Calculated properties

At the PBE0@PBE level, chalcopyrite-type LiPN2 (pressure: 20 GPa) shows a calculated smallest direct gap of 6.333 eV.

According to PBEsol0, K2PdBr4 in P4/mmm (+1% uniaxial strain along [001]) has a calculated smallest direct gap of 3.202 eV. As measured, unstrained K2PdBr4 (P4/mmm) has an optical gap of 1.82 eV (single crystal, 8 K, optical absorption).

According to HSE06@PBE, NaCl-type KI (pressure: 4 GPa) has a calculated smallest direct gap of 5.489 eV. As measured, KI (Fm-3m) at ambient pressure has an optical gap of 5.8 eV (lowest absorption peak).

According to HSE06@PBE, CuAu-I Ga0.5Al0.5As has a calculated smallest direct gap of 1.843 eV.

According to GW (G0W0@PBE), LiBaBi in P6_3/mmc, hexagonal has a calculated smallest direct gap of 1.046 eV.

At the HSE06 level, rock-salt CaTe in Fm-3m (-3% biaxial strain in the (111) plane) shows a calculated smallest direct gap of 3.241 eV.

According to LDA (VWN), ordered Sc0.5In0.5N in I-42d, tetragonal has a calculated smallest direct gap of 2.334 eV.

According to PBE+D3(BJ), cubic InP in F-43m, cubic (uniaxial strain ∥ [111]: +1.2%) has a calculated smallest direct gap of 0.552 eV. Experiment gives unstrained InP (sphalerite, F-43m) a band gap of 1.35 eV (at Γ).

According to HSE06, zinc-blende ZnS in F-43m, cubic (-1% biaxial strain parallel to (001)) has a calculated smallest direct gap of 3.502 eV. Experimentally, unstrained ZnS (sphalerite, F-43m) has a band gap of 3.6 eV.

At the mBJ level, ZnSnSb2 in I-42d shows a calculated smallest direct gap of 0.495 eV. Experiment gives it a band gap of 0.4 eV (chalcopyrite).

At the BLYP level, TiSiC2 in P-4m2, tetragonal ((110) biaxial strain, ε∥ = +2%, ε⊥ = 0) shows a calculated smallest direct gap of 0.426 eV.

According to GW (G0W0@PBEsol), BeZnS2 in P-4m2, tetragonal has a calculated smallest direct gap of 4.335 eV.

At the HSE06@PBE level, NaCl-type SrSe shows a calculated smallest direct gap of 3.725 eV. Experiment gives SrSe (Fm-3m) a smallest direct gap of 4.47 eV (single crystal, optical spectra).

According to GW (G0W0@PBE), hexagonal CdSe has a calculated smallest direct gap of 1.329 eV. Measurements on it find a band gap of 1.75 eV (298 K).

At the optB86b-vdW level, ordered ZnS0.5Te0.5 in P-4m2, tetragonal shows a calculated smallest direct gap of 0.927 eV.

At the HSE06 level, rock-salt CaSe in Fm-3m, cubic (pressure: 1 GPa) shows a calculated smallest direct gap of 3.971 eV. Experiment gives CaSe (NaCl structure, Fm-3m) at ambient pressure a smallest direct gap of 4.9 eV (2 K, at X).

At the PBEsol level, layered LiCoO2 in R-3m, rhombohedral (+2.4% biaxial strain parallel to (0001)) (remark: doubtful) shows a calculated smallest direct gap of 0.970 eV.

According to HSE06, BeO in P42/mnm (+0.75% shear strain between [100] and [001]) has a calculated smallest direct gap of 9.141 eV. In the lab, unstrained BeO (wurtzite, P63mc) shows a band gap of 10.5 eV (approximate value).

According to GW (G0W0@PBE), InBN2 in P-4m2, tetragonal ((110) biaxial strain, ε∥ = +1%, ε⊥ = 0) has a calculated smallest direct gap of 1.425 eV.

According to HSE06, ZnO in F-43m, cubic has a calculated smallest direct gap of 2.385 eV. In experiments on ZnO (F-43m), the band gap is 3.27 eV (zinc blende).

According to PBE, zinc-blende AlP in F-43m, cubic (+3% biaxial strain parallel to (001)) has a calculated smallest direct gap of 2.623 eV. Experimentally, unstrained AlP (F-43m) has a smallest direct gap of 3.62 eV.

At the PBE0 level, Sc2InN3 in I4/mmm, tetragonal ((001) biaxial strain, ε∥ = +1.5%, ε⊥ = 0) shows a calculated smallest direct gap of 2.368 eV.

At the HSE06@PBE level, MgO in Fm-3m (at 3 GPa) shows a calculated smallest direct gap of 6.663 eV. Experiment gives MgO (Fm-3m) at ambient pressure a band gap of 7.8 eV.

According to GW (G0W0@PBE), cubic CdS in F-43m, cubic (+2% biaxial strain parallel to (111)) has a calculated smallest direct gap of 1.765 eV. When unstrained CdS (sphalerite, F-43m) is measured, the band gap is 2.4 eV.

According to revPBE, InGa2AlAs4 in P-4m2, tetragonal has a calculated smallest direct gap of 0.533 eV.

At the SCAN level, vacancy-ordered double perovskite Cs2PtCl6 shows a calculated smallest direct gap of 2.412 eV. Experiment gives it an optical gap of 2.16 eV (powder).

At the GW (G0W0@PBE) level, c-BN (-0.5% biaxial strain parallel to (111)) shows a calculated smallest direct gap of 10.99 eV. Experiment gives BN (hexagonal layered, P63/mmc) a smallest direct gap of 6.36 eV (film, 300 K, photocurrent excitation spectroscopy).

At the GW (G0W0@PBE) level, cubic Li2S (pressure: 3 GPa) shows a calculated smallest direct gap of 6.414 eV.

According to SCAN, antifluorite K2Te has a calculated smallest direct gap of 2.580 eV.

At the HSE06 level, zinc-blende AlAs in F-43m (-1.5% biaxial strain in the (001) plane) shows a calculated smallest direct gap of 2.986 eV. As measured, unstrained AlAs (zincblende, F-43m) has a smallest direct gap of 2.95 eV (300 K).

At the HSE06@PBE level, A-type Y2O3 in P-3m1 shows a calculated smallest direct gap of 6.362 eV. Experimentally, Y2O3 (Ia-3) has a band gap of 5.6 eV (approximate value).

According to PBE, 3C-SiC in F-43m has a calculated smallest direct gap of 4.575 eV. In experiments on it, the smallest direct gap is 5.8 eV (3C, X5v-X1c critical point transition, assigned with band calculation, reflectivity).